First-principles data

FeSbO4 (#109) was studied in GGA-PBE, where its atomic volume equals 11.3 Å3/atom.
rhombohedral GeSe was studied in rev-vdW-DF2, where its atomic volume equals 23.1 Å3/atom. When GeSe (Pnma) is measured, the volume is 22.57 Å³/atom (diffraction).